Compound	Space group	System	Functional	Result	measured
Mn2Ni4ZnGe	C2/m	+1.2% uniaxial strain along [001]	PBEsol	maximum distance from Mn to its first-shell neighbors 2.665 Å; average lateral strain -0.448 %	-
CeNi4Cd	F-43m, cubic	+1.5% uniaxial strain along [001]	PET-OMat-S (machine-learned potential)	cell volume per atom 14.8 Å³ per atom	unstrained CeNi4Cd (F-43m): volume = 14.72 Å³/atom (diffraction)
AgCuCr2Se4	Cm	+1% biaxial strain in the (001) plane	MACE-MPA-0 (machine-learned potential)	cell volume per atom 21.0 Å³ per atom	-
wurtzite CdTe	P63mc, hexagonal	-	PBEsol	B0 44 GPa	CdTe (zincblende, F-43m): bulk modulus = 42 GPa
NbVO5	Cm, monoclinic	at 4 GPa	PBE	calculated energy gap 1.64 eV	-
NbReS4	P-6m2, hexagonal	at 1 GPa	rev-vdW-DF2	relative volume change -1.960 %	-
BeHg2Zn	P21, monoclinic	-	PBEsol	cell volume per atom 17.8 Å³ per atom	-
TiRuIr2O8	Cmm2, orthorhombic	-	PBE	density of electronic states g(E) within roughly 0.4 eV on either side of the Fermi level 0.499 states/eV per atom	-
BaNi2PAs	I4mm, tetragonal	+1% biaxial strain in the (001) plane, other dimensions held	PET-MAD-S 1.6 (machine-learned potential)	energy relative to the unstrained structure 2.025 meV/atom; average in-plane stress (tensile positive) 1.653 GPa	-
HfPt5	F-43m	-	LAK	calculated energy gap 0.00 eV	-
TaMoS2Te2	P3m1, trigonal	-	RPBE	density of electronic states g(E) within roughly 0.2 eV on either side of the Fermi level 0.602 states/eV per atom	-
MgGe3O4	P4mm, tetragonal	-	revTPSS	directionally averaged hole effective mass (harmonic mean) 1.218 m_0	-